DFT results

## UO2Cl2 (Pnma)
r2SCAN results
largest phonon frequency in the Brillouin zone: 994 cm⁻¹
ωLO,max at Γ: 994 cm⁻¹
mean phonon frequency: 260 cm⁻¹
first-moment Debye temperature: 499 K
maximum phonon gap width Δω_max: 426 cm⁻¹
phonon zero-point energy EZP: 48.4 meV/atom

## K2Cu(SO4)Cl2 (Pnma)
r2SCAN results
largest phonon frequency in the Brillouin zone: 1236 cm⁻¹
ωLO,max at Γ: 1225 cm⁻¹
mean phonon frequency: 335 cm⁻¹
first-moment Debye temperature: 643 K
maximum phonon gap width Δω_max: 298 cm⁻¹
phonon zero-point energy EZP: 62.3 meV/atom

## La3OsO7 (Cmcm)
r2SCAN results
largest phonon frequency in the Brillouin zone: 755 cm⁻¹
mean phonon frequency: 297 cm⁻¹
first-moment Debye temperature: 570 K
maximum phonon gap width Δω_max: 26 cm⁻¹
phonon zero-point energy EZP: 55.2 meV/atom
cv at 298 K: 0.313 J/g·K

## alpha-MnSO4
r2SCAN+U results
largest phonon frequency in the Brillouin zone: 1250 cm⁻¹
ωLO,max at Γ: 1250 cm⁻¹
mean phonon frequency: 484 cm⁻¹
first-moment Debye temperature: 929 K
maximum phonon gap width Δω_max: 302 cm⁻¹
phonon zero-point energy EZP: 90.0 meV/atom

## Sr2SnSbAs (P2_1/m)
r2SCAN+rVV10 results
largest phonon frequency in the Brillouin zone: 207 cm⁻¹
ωLO,max at Γ: 207 cm⁻¹
mean phonon frequency: 111 cm⁻¹
first-moment Debye temperature: 213 K
maximum phonon gap width Δω_max: 0 cm⁻¹
phonon zero-point energy EZP: 20.7 meV/atom

## K2Li3FeO4 (P2_1/c)
r2SCAN+U results
largest phonon frequency in the Brillouin zone: 696 cm⁻¹
ωLO,max at Γ: 694 cm⁻¹
mean phonon frequency: 333 cm⁻¹
first-moment Debye temperature: 639 K
maximum phonon gap width Δω_max: 0 cm⁻¹
phonon zero-point energy EZP: 61.9 meV/atom

## MnP-type PtGe
r2SCAN results
largest phonon frequency in the Brillouin zone: 253 cm⁻¹
mean phonon frequency: 138 cm⁻¹
first-moment Debye temperature: 266 K
maximum phonon gap width Δω_max: 0 cm⁻¹
phonon zero-point energy EZP: 25.8 meV/atom
cv at 298 K: 0.178 J/g·K
measured: Debye temperature = 274 K (orthorhombic MnP-type, ceramic, calorimetric, low-temperature specific heat fit below 6 K)

## Be2SnGeAs4 (I-4)
r2SCAN results
largest phonon frequency in the Brillouin zone: 546 cm⁻¹
ωLO,max at Γ: 546 cm⁻¹
mean phonon frequency: 249 cm⁻¹
first-moment Debye temperature: 477 K
maximum phonon gap width Δω_max: 186 cm⁻¹
phonon zero-point energy EZP: 46.3 meV/atom